r2SCAN gives the (100) face of CdSnWO6 in P4_2nm, #102 (4.8 Å film) a calculated band gap of 3.13 eV.
r²SCAN+SOC predicts that the (100) face of CaPdPtGe2 in I-4m2, #119 (8.6 Å film) has a work function of 4.02 eV.
PBEsol+DMFT predicts that Si substituting for O in CuO in P42/mmc (1 in 16) has a largest persistent d-electron local moment in the paramagnet of 0.833 Bohr magnetons and a largest unscreened (instantaneous) d-shell local moment of 0.942 Bohr magnetons.
MS0 predicts that PtSnS in Pca2_1, #29 (remark: doubtful: it includes the strain energy of another functional's geometry) has a formation energy from the elements of -0.58 eV atom⁻¹.
vdW-DF3-opt1 gives Ag6SbAsO8 in P23, #195 a mean atomic volume of 14.8 Å³/atom.
TASK gives the (10-10) face of TiPdIn in P6_3/mmc, #194 (16.0 Å film) an average DOS within approximately ±0.2 eV of the Fermi level of 0.740 states/eV per atom.
PET-OMat-S (machine-learned potential) predicts that the (10-10) surface of TiTaAl in P63/mmc (7.9 Å film) has a surface energy of 2.21 J/m^2.
HSEsol gives the (110) face of Ti4CoZn3 in P4/mmm, #123 (8.5 Å film) a magnetic moment of 0.43 μB per atom.
r2SCAN predicts that antimony on the sulfur site (site 1 of 2) in YCuS2 in P2_12_12_1, #19 (1 in 16) has an a-axis length of 4.237 angstrom, a b lattice parameter of 6.072 angstrom, a unit-cell edge length c of 12.71 angstrom, an average distance from the impurity site to the 5 nearest atoms of 2.792 angstrom and a relative change in volume per atom of 2.018 %.
r2SCAN gives SrCu2In5 in C2/m, #12 a shortest interatomic contact of 2.615 angstrom.
PBEsol gives AgSnCrSe3 in Cmcm, #63 a formation energy from the elements of -0.30 eV atom⁻¹.
SevenNet-0 (machine-learned potential) predicts that hafnium on the titanium site in TiSi3C4 in Amm2, #38 (1 in 6) has a substitution energy E_sub of 0.40 eV.
r2SCAN gives BaMoFeP2 in I-4m2, #119 an average DOS within approximately ±0.2 eV of the Fermi level of 0.396 states/eV per atom, a spin polarization near EF of -33.09 % and a largest single-site spin moment (m_max) of 2.382 Bohr magnetons.
LDA gives the (110) surface of Mo3Cr in P4/mmm (4.3 Å film) a work function of 4.76 eV.
PET-MAD-S 1.6+D3(BJ) (machine-learned potential) gives Ca2BiF in P2_1/c, #14 a G_VRH of 23.94 GPa, a Young's modulus (Voigt–Reuss–Hill average) of 60.36 GPa, a Hill-averaged Poisson ratio of 0.261, a longitudinal wave speed cL in a polycrystal of 3.891 km/s, a S-wave velocity of the polycrystalline material of 2.213 km/s and a Debye temperature from elastic constants of 246.7 K.
PBEsol predicts that platinum on the silicon site in Fe2Si in P-3m1, #164 (1 in 12) has a substitution energy E_sub of 2.17 eV.
HSE06 predicts that Y6P2SbAs3 in Cm has an average DOS within approximately ±0.4 eV of the Fermi level of 0.088 states/eV per atom and a mixing energy relative to Y3PSb2 and Y3PAs2 in the P-3m1 structure of 12.12 meV per atom.
r2SCAN predicts that potassium on the strontium site in SrAgCu2Sb2 in P-3m1, #164 (1 in 4) has an average DOS within approximately ±0.4 eV of the Fermi level of 0.388 states/eV per atom.
MACE-MPA-0 (machine-learned potential) gives TiSnSi2O8 in Pmmm, #47 (remark: doubtful: the cell and its end members may not have kept one structure) a mixing energy relative to TiSiO4 and SnSiO4 in the Pmmm structure of 15.65 meV per atom.
HSE06+D3 predicts that a two-dimensional (2D) nanosheet of RhGaSe3 in P2_1/m, #11 (1 layer) has a calculated direct gap Eg,dir of 1.788 eV.
In experiments on La5NO2S4 (C2/m), a = 15.711, b = 4.097, c = 16.81 Å (single crystal, single-crystal X-ray diffraction, on the paper's own axes). r2SCAN predicts that La5NO2S4 in C2/m has an a-axis length of 15.77 angstrom, a b lattice parameter of 4.093 angstrom, a unit-cell edge length c of 16.77 angstrom, a ρ of 5.430 g/cc, a mean nearest-neighbour distance of 2.573 angstrom and a lattice parameter β (conventional cell) of 101.0 degrees.
r²SCAN+D3(BJ) gives Ba2Si in Pnma (remark: doubtful: the gap is so narrow that the bands may be crossed or inverted) a calculated band gap of 0.14 eV.
BLYP predicts that the (100) face of Mg2Zn3S4Se in Imm2, #44 (7.8 Å film) (remark: doubtful: it includes the strain energy of another functional's geometry) has a surface energy of 0.41 J/m^2.
LAK gives Cu2HgSnSeS3 in Cm, #8 (remark: doubtful: it includes the strain energy of another functional's geometry) a mixing energy relative to Cu2HgSnSe4 and Cu2HgSnS4 in the I-42m structure of 3.222 meV per atom.
HSE06 predicts that ZnHfN2 in I-42d, #122 has an a-axis length of 4.719 angstrom, a unit-cell edge length c of 9.750 angstrom, a ρ of 8.319 g/cc, a mean nearest-neighbour distance of 2.058 angstrom and a shortest interatomic contact of 2.051 angstrom.
r2SCAN gives Sn2GeSi3N8 in Cm, #8 a calculated largest energy gap near the Fermi level of 2.327 eV and a calculated HOMO-LUMO energy gap ΔEHL of 2.327 eV.
r2SCAN gives a neutral C vacancy (next to 3 Hf and 3 Ta) in Hf2Ta3VC6 in C2/m (36-atom cell, from the pure elements) an E_form of 1.06 eV.
HSE06 predicts that the (101) face of BaRh2Ge2 in I4/mmm, #139 (11.8 Å film) has a calculated band gap of 0.00 eV.
HSE06 gives TlFeS2 in C2/m (remark: not the ground state; doubtful) a calculated band gap of 0.00 eV.
r2SCAN gives the (110) surface of CoPt4 in I4/m (12.9 Å film) an average DOS within approximately ±0.2 eV of the Fermi level of 1.053 states/eV per atom, a spin polarization near EF of -21.83 % and a largest single-site spin moment (m_max) of 2.219 Bohr magnetons.
HSE12 predicts that the (100) face of MnCo4Ni4 in I4/mmm, #139 (7.4 Å film) has an average DOS within approximately ±0.2 eV of the Fermi level of 0.144 states/eV per atom, a spin polarization near EF of 41.26 % and a largest single-site spin moment (m_max) of 3.924 Bohr magnetons.
TM gives a neutral C vacancy in Y8CN3 in R-3m (48-atom cell) an average DOS within approximately ±0.4 eV of the Fermi level of 0.816 states/eV per atom.